Within PBE, RbK5S6 (Amm2) (biaxially strained by -3% in the (100) plane) is found to have an atomic volume of 31 A^3/atom.
Ti2TaVS8 (Cmm2) (+1.5% biaxial strain in the (100) plane) was studied in PBEsol, where its computed electronic band gap equals 0.0 eV.
CuZnRb2Cl6 (P-3m1) was studied in r2SCAN, where its ρ equals 3.373 g cm⁻³, its nearest-neighbor distance averaged over all atoms equals 2.650 Å, its lattice parameter along the a axis equals 6.987 Å, its lattice parameter c equals 5.968 Å and its average distance from the Cu site to its 6 nearest neighbors equals 2.437 Å.
A nanosheet of GeSn3O4 was studied in SevenNet-0 (machine-learned potential), where its E_f equals -1.3 eV per atom.
B2NP (R3m) (-2% biaxial strain in the (0001) plane) was studied in HSE03, where its computed electronic band gap equals 0.2 eV.
L12 scandium trialuminide was studied in vdW-DF-cx, where its D(E) averaged from about 0.2 eV below to about 0.2 eV above EF equals 0.320 states/eV per atom, its Fermi velocity averaged over the Fermi surface equals 7.429 10⁵ m/s, its Hill-averaged shear modulus GH equals 71.02 GPa, its VRH Young's modulus equals 167.9 GPa, its elastic constant C11 equals 179.0 GPa and its elastic constant C12 equals 42.70 GPa. Experimentally, ScAl3 (Pm-3m) has a shear modulus of 68 GPa and a Young's modulus of 166 GPa (L1_2, 298 K).
NbVC (P3m1) (+4.5% biaxial strain in the (11-20) plane, other dimensions held) was studied in PBEsol, where its D(E) averaged from about 0.2 eV below to about 0.2 eV above EF equals 0.602 states/eV per atom, its total energy per atom referenced to zero strain equals 73.90 meV/atom and its average in-plane stress (σxx + σyy)/2 (tensile > 0) equals 19.32 GPa.
Pb4C3Ge (P-4m2) was studied in PBE+D3(BJ), where its atomic volume equals 22 A^3/atom.
Within PET-OMat-S (machine-learned potential), AlAuSe2 (R3m) (remark: without LO-TO splitting) is found to have a highest Γ-point phonon frequency of 336 cm-1.
Within r²SCAN+rVV10, HfZrO4 (P-4m2) (ε_[110] = +2.4%, uniaxial) is found to have a computed electronic band gap of 4.5 eV.
ZrWSiN (R3m) (at 20 GPa) was studied in r²SCAN+SOC, where its D(E) averaged from about 0.2 eV below to about 0.2 eV above EF equals 0.523 states/eV per atom and its Fermi velocity averaged over the Fermi surface equals 4.037 10⁵ m/s.
Within PBEsol, HfTiV2N4 (P2/m) (+2% biaxial strain in the (001) plane) is found to have a computed electronic band gap of 0.0 eV.